How well do first-principles methods describe Ce3Si2S8Br (C2/c)?

### Band gap
| source | value | notes |
|---|---|---|
| hybrid DFT (HSE06) | 3.69 eV | calculated |
| DFT (r2SCAN) | 0.96 eV | calculated |
| measured | 2.82 eV | monoclinic |

### Volume
| source | value | notes |
|---|---|---|
| DFT (r2SCAN) | 24.03 Å³/atom | calculated |
| measured | 23.59 Å³/atom | diffraction |

### Density
| source | value | notes |
|---|---|---|
| DFT (r2SCAN) | 4.01 g/cm³ | calculated |
| measured | 4.087 g/cm³ | monoclinic, single crystal, X-ray density |